DFT results

Pd₃Sb₄ (space group C2/m, no. 12) | DFT (PBEsol) | volume: 21.0 Å³/atom
Zn3Pb (space group Pm-3m) | DFT (PBE) | volume: 20.5 Å³/atom
A15 InNb₃ | SevenNet-0 (machine-learned potential) | volume: 19.0 Å³/atom; vs experimental value: volume 18.64 Å³/atom (diffraction)
MoS₃Se₃W₂ (space group Cm, no. 8) | PET-OMat-S+D3(BJ) (machine-learned potential) | volume: 18.9 Å³/atom
CdGeN₂ (space group P3m1, no. 156) | DFT (PBEsol) | volume: 13.4 Å³/atom
SiO2 (space group P1) | MACE-MPA-0 (machine-learned potential) | volume: 17.5 Å³/atom; vs experimental value: volume 14.74 Å³/atom (diffraction)
B11 AgZr (space group P4/nmm, no. 129) | r2SCAN meta-GGA | volume: 20.0 Å³/atom; vs experimental value: volume 19.85 Å³/atom (diffraction)
ordered In₀.₅Ga₀.₅S (space group R3m, no. 160) | PBE+D3(BJ) | volume: 23.6 Å³/atom